Task: estimate the PET-OMat-S (machine-learned potential) result for Cs$_{2}$InBiBr$_{6}$ in No. 225 (-2% biaxial strain in the (001) plane).
Answer: volume per atom 41.8 A^3/atom

Q: What does DFT (PBEsol) give for Rb2MnF5 in P4/mmm?
A: The volume per atom is 18.6 A^3/atom.

Task: estimate the DFT-LDA result for Ba$_{2}$AlGeP in No. 11.
Answer: volume per atom 30.5 A^3/atom

Q: What does r2SCAN meta-GGA give for Sc3Cu2Zn in P4/mmm?
A: The volume per atom is 17.5 A^3/atom.

Task: estimate the HSE06 hybrid DFT result for Hf$_{3}$Pd$_{2}$Pb$_{3}$ in No. 189.
Answer: volume per atom 21.2 A^3/atom

Task: estimate the DFT-LDA result for LaOs$_{2}$Hg$_{2}$C in No. 123.
Answer: volume per atom 17.5 A^3/atom

Q: What does DFT (PBEsol) give for ordered Hg$_{0.25}$Zn$_{0.75}$S in No. 215 (P-42m order)?
A: The volume per atom is 20.7 A^3/atom.

Task: estimate the r2SCAN meta-GGA result for Eu$_{2}$H$_{3}$Cl in No. 164 (+0.8% biaxial strain in the (0001) plane).
Answer: volume per atom 15.9 A^3/atom

Task: estimate the EAM (force field) result for MoAu$_{2}$ in No. 63.
Answer: volume per atom 17.3 A^3/atom

Task: estimate the SevenNet-l3i5 (machine-learned potential) result for LuCu2O4 in I41/a (+1% uniaxial strain along [001]).
Answer: volume per atom 10.7 A^3/atom

Task: estimate the GFN1-xTB (tight binding) result for ordered In$_{0.75}$Ga$_{0.125}$Al$_{0.125}$N in No. 156 (+2.4% biaxial strain in the (0001) plane).
Answer: volume per atom 16.5 A^3/atom

Task: estimate the DFT (PBEsol) result for GeSb2Se4 in I-4m2.
Answer: volume per atom 25.4 A^3/atom

Q: What does OFR2 give for Ca$_{2}$Sc$_{2}$O$_{5}$ in No. 55 (at 6 GPa)?
A: The volume per atom is 12.2 A^3/atom.

Q: What does r2SCAN meta-GGA give for Hf$_{3}$Si$_{3}$N$_{8}$ in No. 5?
A: The volume per atom is 11.6 A^3/atom.

Q: What does SevenNet-0 (machine-learned potential) give for ordered SnS$_{0.2}$Se$_{0.8}$ in No. 12 (at 1.5 GPa)?
A: The volume per atom is 26.5 A^3/atom.

Task: estimate the DFT (PBEsol) result for FeCoNi$_{2}$ in No. 47.
Answer: volume per atom 10.6 A^3/atom

Task: estimate the DFT (PBEsol) result for K2HfTaO6 in P4/mmm (P4/mmm order with 67% unlike pairs).
Answer: volume per atom 13.4 A^3/atom

Task: estimate the HSE06+D3 result for C$_{20}$H$_{16}$Br$_{2}$ in No. 2 (-1.5% biaxial strain in the (001) plane).
Answer: volume per atom 10.5 A^3/atom
Measurements on unstrained C20H16Br2 (P-1) find a volume of 10.60 Å³/atom (133 K, diffraction).

Q: What does DFT (PBEsol) give for Bi$_{2}$TeO$_{6}$ in No. 41 (-1.5% biaxial strain in the (001) plane)?
A: The volume per atom is 13.2 A^3/atom.

Task: estimate the DFT (PBEsol) result for ordered Ba$_{0.5}$Sr$_{0.5}$Se$_{0.75}$Te$_{0.25}$ in No. 139 (at 4 GPa).
Answer: volume per atom 31.8 A^3/atom

Q: What does r2SCAN+SOC give for Fr3RbCu4 in Pmmm?
A: The volume per atom is 39.6 A^3/atom.

Q: What does DFT-LDA give for Ca$_{2}$CrO$_{3}$Br in No. 129 (remark: not the ground state)?
A: The volume per atom is 14.3 A^3/atom.

Task: estimate the SevenNet-0 (machine-learned potential) result for Ir3RuSe8 in R-3.
Answer: volume per atom 18.8 A^3/atom

Q: What does optB86b-vdW give for Ag$_{4}$CuAl$_{3}$ in No. 10?
A: The volume per atom is 15.8 A^3/atom.

Task: estimate the r2SCAN+D3(BJ) result for tetradymite-type Sb2SeTe2 in R-3m (-3% biaxial strain in the (11-20) plane).
Answer: volume per atom 29.5 A^3/atom
When unstrained Sb2SeTe2 (R-3m) is measured, the volume is 30.32 Å³/atom (302 K, diffraction).

Task: estimate the PET-OMAD-S (machine-learned potential) result for ordered Sn$_{0.5}$Ge$_{0.5}$Pb$_{2}$ in No. 164 (at 3 GPa).
Answer: volume per atom 34.1 A^3/atom

Task: estimate the DFT (PBEsol) result for Ru$_{3}$PtAl$_{4}$ in No. 166 (-0.75% biaxial strain in the (0001) plane).
Answer: volume per atom 13.2 A^3/atom

Task: estimate the DFT (PBEsol) result for Cu$_{2}$ZnSnS$_{2}$Se$_{2}$ in No. 42.
Answer: volume per atom 21.0 A^3/atom

Q: What does HSE06 hybrid DFT give for Pt$_{2}$NiRu$_{3}$ in No. 160?
A: The volume per atom is 16.0 A^3/atom.

Task: estimate the DFT (PBEsol) result for TiMoWO$_{9}$ in No. 99.
Answer: volume per atom 13.9 A^3/atom

Q: What does MACE-MPA-0 (machine-learned potential) give for Ba$_{2}$LuTaO$_{6}$ in No. 123?
A: The volume per atom is 15.2 A^3/atom.

Task: estimate the SevenNet-0 (machine-learned potential) result for RhNiAgIn$_{3}$ in No. 38 (+2% biaxial strain in the (001) plane).
Answer: volume per atom 17.8 A^3/atom